According to PBEsol+SOC, BaSrCrNbO6 (space group F-43m) (remark: not the ground state) has a magnetic moment of 0.3 μB/atom.
At the DFT-r2SCAN level, a neutral vacant Si site (Va_Si) in Ag3SiTe4 (space group Pmn21) (32-atom supercell) shows an electronic density of states near the Fermi level (within about 0.4 eV) of 0.482 states/eV per atom.
At the DFT-r2SCAN level, RuIr (space group I41/amd) shows a unit-cell parameter a of 3.820 Å and a c-axis length of 7.633 Å.
According to DFT-HSE06, a (11-20)-oriented Lu2O2Se surface (space group P-3m1) (t_film = 7.4 Å) has a computed VBM–CBM gap of 2.9 eV.
According to DFT (LDA), In2Ga3AsSb4 (space group R3m) (remark: doubtful: it includes the strain energy of another functional's geometry) has a formation enthalpy of -0.1 eV/atom.
At the DFT-r2SCAN level, a (110)-oriented LiGaO2 surface (space group I-42d) (t_film = 6.3 Å) shows a computed min. direct gap of 3.306 eV. When bulk LiGaO2 (Pna21) is measured, the band gap is 5.6 eV (powder, optical band gap).
At the r2SCAN+D3(BJ) level, Sb6S2Se2Te5 (space group C2/m) shows a unit-cell parameter a of 21.42 Å, a cell length b of 4.140 Å, a c-axis length of 10.49 Å and a conventional-cell β of 104.2 deg.
At the AM05 level, Ba substituting for K (site 2 of 2) in K2SrSnCl6 (space group R3) (1 in 6) (remark: doubtful: it includes the strain energy of another functional's geometry) shows a substitution energy E_sub of -0.4 eV.
According to DFT-HSE06, Cs4Pb3GeSb4 (space group Cm) has an average distance from Ge to its 3 nearest neighbors of 2.826 Å and an average distance from Pb to its 3 nearest neighbors of 3.002 Å.
At the DFT-PBEsol level, the (100) surface of SrMg2Sn2 (space group P4/nmm) (9.5 Å film) shows a surface energy per unit area of 0.6 J m-2.
At the DFT-PBEsol level, SrCuF4 (space group I4/mcm) shows a computed largest energy gap near the Fermi level of 2.861 eV and a computed gap between the highest occupied and lowest unoccupied levels of 1.056 eV.
At the r2SCAN+SOC level, a (010)-oriented La3AuAg3 surface (space group Imm2) (t_film = 9.4 Å) (remark: doubtful: it includes the strain energy of another functional's geometry) shows a surface energy per unit area of 1.0 J m-2.
According to MACE-MPA-0 (machine-learned potential), a (100)-oriented FePt2Ga surface (space group I4/mmm) (t_film = 3.9 Å) has a surface energy per unit area of 1.5 J m-2.
According to DFT-r2SCAN, a (010)-oriented RuRh2Co2Al5 surface (space group Cm) (t_film = 4.1 Å) has a ⟨d_NN⟩ of 2.463 Å, a vertical distance between the film's topmost and bottommost nuclei of 2.523 Å and a minimum interatomic distance of 2.321 Å.
According to optB88-vdW, HfSnS2Te2 (space group P3m1) has an electronic density of states near the Fermi level (within about 0.4 eV) of 0.311 states/eV per atom.
At the DFT-PBEsol level, PtPdZn4 (space group C2/m) shows an electronic density of states near the Fermi level (within about 0.2 eV) of 0.280 states/eV per atom.
At the DFT-r2SCAN level, the (010) surface of MgLa3Pt2AuIn2 (space group Amm2) (13.2 Å film) shows an E_vac − E_F of 2.7 eV.
According to AM05, Pt4NiCu11 (space group Fmmm) has an electronic density of states near the Fermi level (within about 0.4 eV) of 0.660 states/eV per atom.
According to HSEsol, neutral Rh on the Mg site (Rh_Mg) (12-fold site) in Mg2ZrRh (space group C2/m) (32-atom supercell) has an electronic density of states near the Fermi level (within about 0.4 eV) of 0.447 states/eV per atom.
According to WC, a (100)-oriented PtAu surface (space group Cmmm) (t_film = 9.7 Å) (remark: doubtful) has an electronic density of states near the Fermi level (within about 0.2 eV) of 0.762 states/eV per atom.
According to r2SCAN+D3(BJ), neutral interstitial C (C_i) in Yb5Sn3 (space group I4/mcm) (32-atom host supercell, Sn-rich regime) (remark: doubtful: it includes the strain energy of another functional's geometry) has a formation energy E_f of 0.6 eV.
At the DFT-HSE06 level, the (100) surface of NiBi (space group Cmcm) (9.2 Å film) (remark: doubtful: it includes the strain energy of another functional's geometry) shows a surface energy per unit area of 0.7 J m-2.
According to r2SCAN+rVV10, Mn substituting for W in 2H-WS2 (space group P63/mmc) (1 in 8) has a net spin magnetization integrated over the cell of 1 Bohr magnetons and a maximum spin magnetic moment on a single atom of 1.865 Bohr magnetons.
According to DFT-r2SCAN, a (100)-oriented Mg3IrCu surface (space group Cmcm) (t_film = 4.4 Å) has a computed VBM–CBM gap of 0.0 eV.